| Formula | Symmetry | System | Theory | Remark | Result | experiment |
|---|---|---|---|---|---|---|
| Au2Ni2La3 | C2/m, monoclinic | - | rev-vdW-DF2 | - | D(E) averaged from about 0.4 eV below to about 0.4 eV above E_F 0.747 states/eV per atom | - |
| CaMgRh2N2 | Fmmm | - | r2SCAN meta-GGA | - | D(E) averaged from about 0.4 eV below to about 0.4 eV above E_F 0.390 states/eV per atom; largest normal-mode wavenumber at the simulation cell's Brillouin-zone center 875.9 cm-1; mixing energy relative to CaRhN and MgRhN in the P42/mmc structure 12.31 meV atom⁻¹ | - |
| Sn2Rh | I4/mcm, tetragonal | - | DFT (PBEsol) | doubtful | D(E) averaged from about 0.4 eV below to about 0.4 eV above E_F 0.402 states/eV per atom | - |
| InPd2F8 | C2/m, monoclinic | - | rMS-RPBEl | - | D(E) averaged from about 0.4 eV below to about 0.4 eV above E_F 0.221 states/eV per atom | - |
| NiIr3Si2 | P-4m2, tetragonal | - | HSE06 hybrid DFT | - | D(E) averaged from about 0.4 eV below to about 0.4 eV above E_F 0.392 states/eV per atom | - |
| Au8MnTiSc2 | I4/mmm, tetragonal | - | r2SCAN+rVV10 | - | D(E) averaged from about 0.4 eV below to about 0.4 eV above E_F 0.330 states/eV per atom; spin polarization ratio near the Fermi energy 5.96 %; max. atomic spin moment m_s 4.346 Bohr magnetons | - |
| ordered MnGe0.5Si0.5As2 | I-4, tetragonal | - | LAK | not the ground state | D(E) averaged from about 0.4 eV below to about 0.4 eV above E_F 0.068 states/eV per atom; spin polarization ratio near the Fermi energy 4.21 %; max. atomic spin moment m_s 4.362 Bohr magnetons | - |
| Sn5C | P-6m2, hexagonal | - | DFT (PBEsol) | - | D(E) averaged from about 0.4 eV below to about 0.4 eV above E_F 0.367 states/eV per atom | - |
| NiVBaSb2 | I-4m2, tetragonal | - | r2SCAN+rVV10 | - | D(E) averaged from about 0.4 eV below to about 0.4 eV above E_F 0.572 states/eV per atom; spin polarization ratio near the Fermi energy 23.35 %; max. atomic spin moment m_s 2.018 Bohr magnetons | - |
| zinc nitride | C2/m, monoclinic | - | r2SCAN+D4 | - | D(E) averaged from about 0.4 eV below to about 0.4 eV above E_F 0.028 states/eV per atom | - |
| HfSnSe4 | P2/m | - | rVV10 | - | D(E) averaged from about 0.4 eV below to about 0.4 eV above E_F 0.349 states/eV per atom; mixing energy relative to SnSe2 and HfSe2 in the P-3m1 structure 48.14 meV atom⁻¹ | - |
| Zn2Pt4Sc2PrLa | C222, orthorhombic | - | DFT (PBEsol) | - | D(E) averaged from about 0.4 eV below to about 0.4 eV above E_F 1.228 states/eV per atom; spin polarization ratio near the Fermi energy 47.14 %; max. atomic spin moment m_s 2.022 Bohr magnetons; mixing energy relative to LaScPt2Zn and PrScPt2Zn in the I-4m2 structure -0.154 meV atom⁻¹ | - |
| MnCo2In3 | P4/mmm | - | DFT (PBEsol) | - | D(E) averaged from about 0.4 eV below to about 0.4 eV above E_F 0.766 states/eV per atom; spin polarization ratio near the Fermi energy -7.70 %; largest normal-mode wavenumber at the simulation cell's Brillouin-zone center 226.1 cm-1; max. atomic spin moment m_s 3.077 Bohr magnetons | - |
| InTmGd | P63/mmc, hexagonal | - | r2SCAN meta-GGA | - | D(E) averaged from about 0.4 eV below to about 0.4 eV above E_F 1.639 states/eV per atom; spin polarization ratio near the Fermi energy -34.22 %; max. atomic spin moment m_s 6.919 Bohr magnetons | - |
| AlAgTeSe | Pm, monoclinic | - | r2SCAN meta-GGA | - | D(E) averaged from about 0.4 eV below to about 0.4 eV above E_F 0.057 states/eV per atom; largest normal-mode wavenumber at the simulation cell's Brillouin-zone center 406.4 cm-1; mixing energy relative to AgAlTe2 and AgAlSe2 in the Pmn21 structure 17.01 meV atom⁻¹ | - |
| NiPtNb2 | Cmmm, orthorhombic | - | DFT-LDA | - | D(E) averaged from about 0.4 eV below to about 0.4 eV above E_F 0.735 states/eV per atom | - |
| BiFeO3 | R-3c | - | BEEF-vdW | - | D(E) averaged from about 0.4 eV below to about 0.4 eV above E_F 0.578 states/eV per atom; spin polarization ratio near the Fermi energy -53.34 %; max. atomic spin moment m_s 3.357 Bohr magnetons | BiFeO3 (rhombohedrally distorted perovskite, R3c): ordered moment = 4.11 μB (single crystal, for Fe) |
| ordered ScTiSi0.5Ge0.5 | Imma, orthorhombic | - | optB86b-vdW | - | D(E) averaged from about 0.4 eV below to about 0.4 eV above E_F 0.909 states/eV per atom; mixing energy relative to ScTiSi and ScTiGe in the P4/nmm structure 0.547 meV atom⁻¹ | - |
| In2CoY | Cmcm, orthorhombic | - | DFT (PBEsol) | - | D(E) averaged from about 0.4 eV below to about 0.4 eV above E_F 0.804 states/eV per atom; Voigt–Reuss–Hill shear modulus 35.37 GPa; Hill-averaged Young's modulus 94.17 GPa; largest normal-mode wavenumber at the simulation cell's Brillouin-zone center 205.8 cm-1; VRH Poisson's ratio 0.331; polycrystalline longitudinal elastic wave velocity v_l 4.219 km s⁻¹ | - |
| PbCdSb2 | I-42d, tetragonal | - | r2SCAN meta-GGA | - | D(E) averaged from about 0.4 eV below to about 0.4 eV above E_F 0.146 states/eV per atom; largest normal-mode wavenumber at the simulation cell's Brillouin-zone center 157.7 cm-1 | - |
| hcp Ag | P63/mmc | - | DFT (PBEsol) | - | D(E) averaged from about 0.4 eV below to about 0.4 eV above E_F 0.276 states/eV per atom; direction-averaged ω_p 9.049 eV; intraband plasma frequency ω_p (E ∥ ab) 9.030 eV; c-axis Drude plasma frequency 9.089 eV; bulk resistivity × MFP, directional mean 8.212 10⁻¹⁶ Ω m²; basal-plane resistivity scaling figure of merit (ρ_0λ) 8.003 10⁻¹⁶ Ω m² | Ag (Fm-3m): plasma energy = 9.2 eV (Drude fit with constant interband permittivity), plasma energy = 8.9 eV (Drude fit to optical data), plasma energy = 8.88 eV (Drude fit to reflectance) |
| InB2N2P | P3m1, trigonal | - | r2SCAN+D3(BJ)-ATM | - | D(E) averaged from about 0.4 eV below to about 0.4 eV above E_F 0.188 states/eV per atom | - |
| PtSnZr2Te8 | P3m1, trigonal | - | TM | - | D(E) averaged from about 0.4 eV below to about 0.4 eV above E_F 0.340 states/eV per atom | - |
| rock-salt AlSb | Fm-3m | - | OFR2 | - | D(E) averaged from about 0.4 eV below to about 0.4 eV above E_F 0.491 states/eV per atom | - |
| PbMgGeO4 | Pmc21, orthorhombic | - | r2SCAN meta-GGA | - | D(E) averaged from about 0.4 eV below to about 0.4 eV above E_F 0.109 states/eV per atom | - |
| Y6AsPSe4 | C2/m | - | DFT (PBEsol) | - | D(E) averaged from about 0.4 eV below to about 0.4 eV above E_F 0.399 states/eV per atom; Voigt–Reuss–Hill shear modulus 48.46 GPa; Hill-averaged Young's modulus 122.3 GPa; largest normal-mode wavenumber at the simulation cell's Brillouin-zone center 307.8 cm-1; mixing energy relative to Y3PSe2 and Y3AsSe2 in the P-3m1 structure 0.483 meV atom⁻¹; VRH Poisson's ratio 0.262 | - |
| Pd2B | Pnnm, orthorhombic | - | DFT (PBEsol) | - | D(E) averaged from about 0.4 eV below to about 0.4 eV above E_F 0.264 states/eV per atom | - |
| NbTi5 | P6/mmm, hexagonal | - | DFT-LDA | - | D(E) averaged from about 0.4 eV below to about 0.4 eV above E_F 1.270 states/eV per atom | - |
| AuAgPt8 | P2/m, monoclinic | - | DFT (PBEsol) | - | D(E) averaged from about 0.4 eV below to about 0.4 eV above E_F 1.215 states/eV per atom; Voigt–Reuss–Hill shear modulus 62.17 GPa; Hill-averaged Young's modulus 172.4 GPa; largest normal-mode wavenumber at the simulation cell's Brillouin-zone center 210.0 cm-1; mixing energy relative to Pt4Ag and Pt4Au in the R-3m structure -5.932 meV atom⁻¹; VRH Poisson's ratio 0.387 | - |
| VTaN2 | P-6, hexagonal | - | MS0 | - | D(E) averaged from about 0.4 eV below to about 0.4 eV above E_F 0.211 states/eV per atom | - |
| Ni4LaGe | Cmmm, orthorhombic | - | HSE06 hybrid DFT | - | D(E) averaged from about 0.4 eV below to about 0.4 eV above E_F 0.422 states/eV per atom | - |
| Al5InAs6 | P-31m | -2% uniaxial strain along [1-100] | BEEF-vdW | - | D(E) averaged from about 0.4 eV below to about 0.4 eV above E_F 0.328 states/eV per atom; strain energy 1.441 meV atom⁻¹; uniaxial tensile stress (negative in compression) -1.402 GPa | - |